DFT results

[GW (G0W0@PBE)] LiBr (No. 225), lattice parameters set to LiCl values: calculated band gap E_g = 7.86 eV; vs measured: unstrained LiBr (rock salt, Fm-3m): band gap 7.6 eV (mostly low-temperature values)
[PBEsol] TiNbSr2O6 (No. 123), uniaxially strained by +1% along [001]: calculated band gap E_g = 0.00 eV
[HSE06@PBE] Ca2SeSO6 (No. 31): calculated band gap E_g = 5.76 eV
[PW91] TiVCN (No. 123), uniaxially strained by +1% along [001]: calculated band gap E_g = 0.00 eV
[SCAN] AlGaInN3 (No. 156): calculated band gap E_g = 1.09 eV
[optB86b-vdW] Sn3SiC4 (P-43m), -2.4% biaxial strain in the (001) plane: calculated band gap E_g = 1.53 eV
[PBE] ScGe (No. 63), -1% equibiaxial strain in (100): calculated band gap E_g = 0.00 eV
[r²SCANh] ZrSiO4 (No. 115): calculated band gap E_g = 3.71 eV; vs measured: ZrSiO4 (I41/amd): band gap 7.1 eV (estimate from synchrotron-excited luminescence spectra)
[HSE06@PBE] HfSi2O6 (No. 21): calculated band gap E_g = 6.76 eV
[LDA] Al2YN3 (No. 71): calculated band gap E_g = 1.26 eV
[PBE] AlCuI4, ultrathin sheet, -0.5% in-plane biaxial strain: calculated band gap E_g = 0.54 eV
[PBE0@PBE] W4Se5Te3 (P3m1), -3.6% biaxial strain in the (0001) plane, other dimensions held: calculated band gap E_g = 1.62 eV
[GW (G0W0@PBE)] rhombohedral BaTiO3 (R3m): calculated band gap E_g = 4.30 eV; vs measured: BaTiO3 (tetragonal perovskite): band gap 3.2 eV (approximate value)
[HSE06] Mg4As2O9 (No. 165), lattice parameters set to Mg4Ta2O9 values: calculated band gap E_g = 4.18 eV
[PBE] rock-salt TiN (No. 225), (001) plane strained biaxially by +2%, remaining dimensions unchanged: calculated band gap E_g = 0.00 eV; vs measured: unstrained TiN (rock-salt (B1), Fm-3m): band gap 0 eV (a metal, no gap)
[PBE] AlNiCo (No. 107), uniaxially strained by -1.5% along [110]: calculated band gap E_g = 0.00 eV
[PBEsol] corundum-type Ta2Mg4O9 (No. 165), +2.4% equibiaxial strain in (11-20): calculated band gap E_g = 4.23 eV
[WC] Ga2NP (No. 156), uniaxially strained by +1.2% along [0001]: calculated band gap E_g = 0.00 eV
[GW (G0W0@PBEsol)] antifluorite Be2C, uniaxially strained by -2.25% along [111]: calculated band gap E_g = 1.90 eV
[r2SCAN] NaNbO3 (R3m): calculated band gap E_g = 2.85 eV; vs measured: NaNbO3 (Pbcm): band gap 3.28 eV (approximate)
[LDA] Cd2SSe (I212121), +2% biaxial strain in the (001) plane: calculated band gap E_g = 0.36 eV
[SCAN] AlInN2 (No. 187), at p = 16 GPa: calculated band gap E_g = 1.37 eV; vs measured: Al0.5In0.5N (alloy, wurtzite, P63mc): optical gap 2.56 eV (film, sputtered on sapphire, degenerate n-type 10^20-10^21 cm-3, Burstein-Moss shifted)
[HSE06@PBE] AlGa5N6 (No. 156): calculated band gap E_g = 3.47 eV
[HSE06] Ti5SiC6 (No. 157), lattice parameters set to Sn5SiC6 values: calculated band gap E_g = 1.79 eV